DFT results

HSEsol gives AgCd26Se26At (space group F-43m) a magnetic moment of 0.00 μ_B/atom.
HSE06 gives ScAlO$_3$ (space group R3c) a magnetic moment of 0.00 μ_B/atom.
r²SCAN gives BaRuO$_3$ (space group P$\bar{6}$m2) (remark: the magnetic order is undecided) a magnetic moment of 0.00 μ_B/atom. In the lab, BaRuO3 (3C cubic perovskite, Pm-3m) shows a saturation moment per atom of 0.16 μB.
r²SCAN gives Ra2ZrTaO6 (space group R-3m) a magnetic moment of 0.00 μ_B/atom.
PBE0 predicts that Li$_2$Ca$_{11}$Mg$_{21}$Pd$_2$O$_{36}$ (space group Cm) (remark: the magnetic order is undecided) has a magnetic moment of 0.00 μ_B/atom.
r²SCAN predicts that Fe$_2$TcIn (space group P4/nmm) (remark: the magnetic order is undecided) has a magnetic moment of 1.18 μ_B/atom.
HSEsol predicts that In$_{32}$Sn$_7$SeS$_{32}$ (space group R3) has a magnetic moment of 0.00 μ_B/atom.
GGA-PBEsol predicts that TiGe (space group Pnma) has a magnetic moment of 0.00 μ_B/atom.
r2SCAN+rVV10 predicts that SnSiSe4 (space group I-4) has a magnetic moment of 0.00 μ_B/atom.
r2SCAN+rVV10 gives Y2Te5O13 (space group P-1) a magnetic moment of 0.00 μ_B/atom.
HSE06 gives Ga2SbP (space group I-42d) a magnetic moment of 0.00 μ_B/atom.
r²SCAN gives Rb2BrClF8 (space group Immm) a magnetic moment of 0.00 μ_B/atom.
r²SCAN gives Sc$_3$Zr$_6$Hg$_4$B$_{16}$ (space group C2/m) a magnetic moment of 0.00 μ_B/atom.
r²SCAN gives Pd$_3$Tl (space group Pm$\bar{3}$m) a magnetic moment of 0.00 μ_B/atom.
r²SCAN gives PbPa$_2$O$_6$ (space group Immm) a magnetic moment of 0.00 μ_B/atom.
r²SCAN gives Cu$_2$HfS$_3$ (space group P31c) a magnetic moment of 0.00 μ_B/atom.
r²SCAN predicts that LiRe$_2$Al$_5$ (space group P4/mmm) has a magnetic moment of 0.00 μ_B/atom.
r²SCAN predicts that La3BN (space group Pnma) has a magnetic moment of 0.20 μ_B/atom.
r2SCAN+rVV10 predicts that CsCuMgAl$_4$Ge$_4$S$_{12}$ (space group I$\bar{4}$) has a magnetic moment of 0.00 μ_B/atom.
r²SCAN gives SrTi$_2$O$_5$ (space group Cmcm) a magnetic moment of 0.00 μ_B/atom.
r2SCAN+rVV10 predicts that ZnInSbTe (space group R3m) has a magnetic moment of 0.00 μ_B/atom.
r²SCAN predicts that Ti$_2$HgC (space group P$\bar{3}$m1) has a magnetic moment of 0.00 μ_B/atom.
r2SCAN+rVV10 predicts that BiO(HCO$_3$) (space group C2/m) has a magnetic moment of 0.00 μ_B/atom.
r²SCAN predicts that NaW3CN3 (space group P-3m1) has a magnetic moment of 0.00 μ_B/atom.
r²SCAN predicts that ordered In$_{0.5}$Al$_{1.5}$Te$_3$ (space group P3$_1$) has a magnetic moment of 0.00 μ_B/atom.
r2SCAN+rVV10 gives Hf$_4$Nb$_4$TlGe$_8$Sb$_4$Te$_4$ (space group Cmmm) a magnetic moment of 0.00 μ_B/atom.
r²SCAN gives cuprostibite (Cu$_2$Sb) a magnetic moment of 0.00 μ_B/atom.
vdW-DF3-opt2 gives YInSe$_3$ (space group R3m) a magnetic moment of 0.00 μ_B/atom.
r2SCANh predicts that Zn5Ge4Ta2O18 (space group R-3) has a magnetic moment of 0.00 μ_B/atom.
r²SCAN gives Ni$_8$Ru (space group I4/mmm) a magnetic moment of 0.87 μ_B/atom.
r²SCAN predicts that Ni$_2$Zn$_2$Ge (space group P$\bar{3}$m1) has a magnetic moment of 0.00 μ_B/atom.
r²SCAN gives RbTa$_8$C$_4$Se$_8$ (space group R3m) a magnetic moment of 0.00 μ_B/atom.